formula, space group, case, expt., functional, remark, result
CsCl-type MnV(110) surface, -, 4.0 Å slab, -, LDA (VWN), doubtful: it includes the strain energy of another functional's geometry, surface energy 3.43 J/m²
WZ InP(10-10) surface, -, 10.8 Å slab, "InP (P63mc): band gap 1.42 eV (nanostructure, 300 K, photoluminescence)", HSE06@PBE, -, theoretical smallest direct gap 1.687 eV
monoclinic B2Ga3InP6, C2, -, -, MACE-MPA-0 (machine-learned potential), -, transverse speed of sound in a polycrystal 3.196 km/s; elastic Debye temperature 403.8 K
cubic cesium potassium oxide (CsKO), F-43m, "K(Cs)× center, simulation box of 48 atoms", -, HSE06 hybrid DFT, -, theoretical widest gap near the Fermi level 3.185 eV; theoretical gap between filled and empty levels 3.185 eV
trigonal ordered Hf0.5Ti0.5N, P-3m1, "C(N) center, 5.56% C doping", -, DFT (PBEsol), -, density of states within about 0.4 eV of the Fermi level 0.387 states/eV per atom
tetragonal copper tin oxide (CuSnO2), P4mm, "2D sheet, layer count 3", -, DFT-LDA, doubtful, work function 5.55 eV
Cu, -, "Si(Cu) center, sublattice concentration 1/27", -, PET-OMat-S (machine-learned potential), -, substitution energy -0.32 eV
Pb2SnSe2Te, I4/mmm, "(110) surface, 9.2 Å film", -, DFT-LDA, -, ionization energy 4.27 eV
monoclinic magnesium zinc oxide (Mg5ZnO6), P2/m, "Va(O)× center (site 3 of 4), supercell size: 24 atoms, reference: pure elements", -, MACE-MPA-0 (machine-learned potential), -, formation energy 5.98 eV
tetragonal Ti-Nb-Ru compound TiNbRu2(110) surface, P4/mmm, 8.6 Å slab, -, DFT (PBEsol), -, mean distance to the nearest neighbour 2.603 Å; distance between the film's outermost nuclei 6.750 Å; shortest distance between two atoms 2.532 Å
orthorhombic calcium lead titanium oxide (CaPbTi2O6), Pmm2, -, -, DFT (PBEsol), doubtful, electron effective mass 0.84 electron masses
triclinic ordered GaTe0.75S0.25, P1, "Fe(Ga) center (site 4 of 4), sublattice concentration 1/16", -, r²SCAN+D3(BJ), -, net spin moment of the cell 5 μB; largest spin moment on one atom 3.461 μB
orthorhombic cesium strontium bromide (CsSrBr3), Pnma, "(001) surface plane, 8.1 Å slab", -, WC, -, electron affinity 1.48 eV
rhombohedral lanthanum zinc titanium oxide (La2ZnTiO6), R-3, "Hf(La) center, sublattice concentration 1/6", -, PET-OMat-S (machine-learned potential), -, substitution energy 1.11 eV
tetragonal Ti-Cd compound TiCd, P4/nmm, -, volume 18.88 Å³/atom (diffraction), DFT (PBEsol), -, volume 18.2 Å³ per atom
trigonal scandium copper gallium oxide (ScCu2GaO4), P-3m1, "(11-20) surface plane, 6.2 Å slab", -, DFT (PBEsol), -, surface energy 0.96 J/m²
cubic Al-Ni compound Al3Ni, Pm-3m, -, "Al3Ni (Pnma): Young's modulus 138 GPa (single crystal, whisker, along its axis, median)", EAM (force field), -, shear modulus (Hill average) 67.56 GPa; Young's modulus (Hill average) 175.0 GPa; energy of mixing from Ni and Al in the Fm-3m structure -260.6 meV/atom; Poisson's ratio (Hill average) 0.295; longitudinal speed of sound in a polycrystal 7.423 km/s; transverse speed of sound in a polycrystal 4.001 km/s
orthorhombic barium strontium hafnium oxide (BaSrHf2O6), Cmmm, "N(O) center (site 2 of 3), 8.33% N doping", -, DFT (PBEsol), -, lattice constant a 8.181 Å; lattice constant b 8.339 Å; lattice constant c 4.145 Å; mean distance from the doped site to its 2 nearest neighbours 2.131 Å; change in volume per atom 1.015 %
hexagonal MoSe2Te2W, P-6m2, "W(i)× center, supercell size: 24 atoms, reference: pure elements", -, DFT (PBE), doubtful: it includes the strain energy of another functional's geometry, formation energy 4.73 eV
L11 PtAg, R-3m, "Li substituting for Ag, 25% Li", -, r2SCAN meta-GGA, -, density of states within about 0.4 eV of the Fermi level 0.385 states/eV per atom
tetragonal hafnium tantalum carbide (Hf2TaC3), I4/mmm, "(001) surface plane, 20.4 Å slab", -, DFT (PBEsol), -, mean distance to the nearest neighbour 2.226 Å; distance between the film's outermost nuclei 18.13 Å; shortest distance between two atoms 2.171 Å
orthorhombic AsGaIn2P2, Imm2, -, -, r2SCAN meta-GGA, -, lattice constant a 4.116 Å; lattice constant b 12.31 Å; lattice constant c 5.838 Å; density 4.898 g/cm³; mean distance to the nearest neighbour 2.444 Å; shortest distance between two atoms 2.363 Å
orthorhombic ordered Li0.5Na1.5O, Ibam, -, -, DFT (PBE), -, shear modulus (Hill average) 10.31 GPa; Young's modulus (Hill average) 28.16 GPa; highest zone-centre vibration of the computed cell 450.4 cm⁻¹; Poisson's ratio (Hill average) 0.365; longitudinal speed of sound in a polycrystal 4.979 km/s; transverse speed of sound in a polycrystal 2.295 km/s
tetragonal yttrium scandium indium nitride (Y2Sc2InN5), I4/mmm, "(110) surface plane, 9.5 Å slab", -, DFT-LDA, doubtful: it includes the strain energy of another functional's geometry, surface energy 1.15 J/m²
wolframite InO4Ta, P2/c, -, -, r2SCAN meta-GGA, -, mean distance from In to its 6 nearest neighbours 2.170 Å
B4 MgO(11-20) surface, -, 5.0 Å slab, MgO (Fm-3m): electron affinity 1 eV, HSE06@PBE, -, electron affinity 2.35 eV
orthorhombic Ti-Ta-Ru compound TiTaRu2(100) surface, Pmma, 6.7 Å slab, -, DFT (PBE), -, work function 4.56 eV
trigonal ordered Mg0.5Zn0.5O, P3m1, "Va(Zn)× center (site 2 of 3), simulation box of 36 atoms", -, DFT (PBEsol), "doubtful: the moment doesn't fit the electron count, so bands are partly filled on this k-mesh", net spin moment of the cell 1.844 μB; largest spin moment on one atom 0.315 μB
CdI2-type Se2Sn, -, "2D sheet, layer count 3", -, PBE+D3(BJ), -, hole mass (harmonic mean over directions) 1.193 m_e
triclinic Cd8S5Se3Te4Zn4, P1, -, -, PBE+D3, doubtful: it includes the strain energy of another functional's geometry, formation energy -0.60 eV per atom
gallium antimonide (GaSb), -, "P(Sb) center, sublattice concentration 1/16", -, DFT (PBEsol), -, lattice constant a 6.068 Å; mean distance from the doped site to its 4 nearest neighbours 2.414 Å; change in volume per atom -2.196 %
monoclinic ordered As2S1.5Se1.5, Cm, -, As2S1.5Se1.5 (amorphous): optical gap 2.0 eV, HSE06@PBE, -, theoretical band gap 1.19 eV